Simulation summary

formula & space group & system & functional & remark & result & experiment \\
\hline
RbSiH2 & C2 & -1% biaxial strain in the (100) plane & MS0 & - & volume 24 Å³/atom & - \\
ordered In$_{0.75}$Al$_{0.25}$As & #156 & biaxial ε$_∥$ = +1.5%, (0001) plane & DFT-LDA & - & lowest optical phonon at the zone centre (negative if imaginary) 36.57 cm⁻¹ & - \\
CsLiSnCl$_6$ & #149 & - & r2SCAN+D3(BJ) & - & mean electron mass 1.22 m_e & - \\
TiNiSi4 & C2/m & - & HSEsol+SOC & - & density of states within about 0.4 eV of the Fermi level 0.257 states/eV per atom & - \\
Pb$_4$SnS$_4$Se & #166 & (0001) biaxial strain, ε$_∥$ = +2%, ε$_⊥$ = 0 & DFT (PBEsol) & - & energy relative to the unstrained cell 7.981 meV/atom; mean in-plane stress, positive in tension 2.381 GPa & - \\
HfCuAg$_3$Zn & #160 & - & DFT (PBEsol) & - & volume 17 Å³/atom & - \\
Nb4ZnSiC2 & P-6m2 & - & N12 & - & volume 14 Å³/atom & - \\
NaBa$_2$AgBr$_6$ & #146 & - & DD-RSH-CAM & - & calculated smallest direct gap 6.114 eV & - \\
MgMoN$_2$ & #194 & biaxial ε$_∥$ = +1.6%, (11$\bar{2}$0) plane & SCAN & - & energy relative to the unstrained cell 8.850 meV/atom; mean in-plane stress, positive in tension 9.078 GPa & - \\
Y2ScRh3Ni3In3 & Imm2 & - & DFT (PBEsol) & - & volume 17 Å³/atom & - \\
Ba$_2$SrRuS$_6$ & #87 & - & SevenNet-l3i5 (machine-learned potential) & - & energy of formation -1.2 eV/atom & - \\
TiW$_2$C$_2$ & #71 & - & SevenNet-l3i5 (machine-learned potential) & - & energy of formation -0.4 eV/atom & - \\
In & Cmcm & - & DFT (PBEsol) & - & volume 26 Å³/atom & In (I4/mmm): volume = 25.49 Å³/atom (diffraction) \\
gallium(II) sulfide & #160 & - & DFT-LDA & - & volume 21 Å³/atom & GaS (P63/mmc): volume = 21.57 Å³/atom (diffraction) \\
ordered Hg$_{0.75}$Zn$_{0.25}$Se & #160 & - & Stillinger-Weber (force field) & - & volume 27 Å³/atom & - \\
BaCa2O3 & Immm & - & MACE-MPA-0 (machine-learned potential) & - & shear modulus (Hill average) 50.46 GPa; Young's modulus (Hill average) 126.6 GPa; Poisson's ratio (Hill average) 0.254; longitudinal speed of sound in a polycrystal 5.917 km/s; transverse speed of sound in a polycrystal 3.398 km/s; elastic Debye temperature 438.6 K & - \\
PNO2F6 & Cmmm & at 2 GPa & PBEsol+D3 & doubtful: it relaxed to a cell whose proportions differ from the given one's by over 8% & lowest optical phonon at the zone centre (negative if imaginary) 42.42 cm⁻¹ & - \\
Pd2AuZn3 & P4/mmm & - & DFT (PBEsol) & - & density 11.76 g/cm³; mean distance to the nearest neighbour 2.642 Å; lattice constant a 2.907 Å; lattice constant c 10.13 Å; mean distance from the Pd site to its 12 nearest neighbours 2.718 Å & - \\
nickel orthosilicate & #227 & biaxial ε$_∥$ = -1.6%, (110) plane & SevenNet-0 (machine-learned potential) & - & lowest optical phonon at the zone centre (negative if imaginary) 119.1 cm⁻¹ & - \\
Hf$_3$NbN$_3$ & #160 & - & HSEsol & - & calculated band gap 0.0 eV & - \\
CsKRbIrH$_6$ & #216 & - & DFT-LDA & without LO-TO splitting & top optical phonon 2105 cm-1 & - \\
L12 PtNi3 & Pm-3m & - & DFT-LDA & - & net moment 0.6 μB/atom & saturation moment per atom = 0.415 μB (Cu3Au type, 0 K, ordered state) \\
MgGa2S2Te2 & C2 & - & DFT (PBEsol) & - & volume 26 Å³/atom & - \\
AgGeSb & #186 & - & hybrid DFT (HSE06) & - & volume 24 Å³/atom & - \\
scheelite-type zirconium silicate & - & biaxial ε$_∥$ = +1.6%, (001) plane & DD-PBE0 & - & calculated smallest direct gap 6.588 eV & - \\
La2GaAl2Ge & P-6m2 & +1% biaxial strain in the (0001) plane & HISS+SOC & - & calculated band gap 0.0 eV & - \\
NbCo2B4 & Immm & - & DFT (r2SCAN) & - & electron-phonon coupling constant λ 0.149; electrons' mean free path at 300 K 18.65 nm & - \\
HfPdCuIn & #216 & biaxial ε$_∥$ = +4.5%, (110) plane & HSE03 & - & lowest optical phonon at the zone centre (negative if imaginary) 69.80 cm⁻¹ & - \\
moganite (silica) & - & biaxial ε$_∥$ = +0.5%, (010) plane & non-SCC DFTB (tight binding) & - & volume 13 Å³/atom & unstrained SiO2 (C2/c): volume = 12.67 Å³/atom (298 K, diffraction) \\
CaLaNi$_2$Si$_4$ & #38 & at a pressure of 6 GPa & DFT (r2SCAN) & - & volume 17 Å³/atom & - \\
AuSb & I4/mmm & - & optB88-vdW & - & calculated band gap 0.0 eV & - \\
ordered PbSe$_{0.5}$Te$_{0.5}$ & #166 & - & DFT (PBEsol) & doubtful & lattice thermal conductivity along the c axis at 300 K 1.661 W/(m K) & PbSe0.5Te0.5 (alloy, Fm-3m): thermal conductivity = 0.88 W/(m K) (295 K, less the electrons' part) \\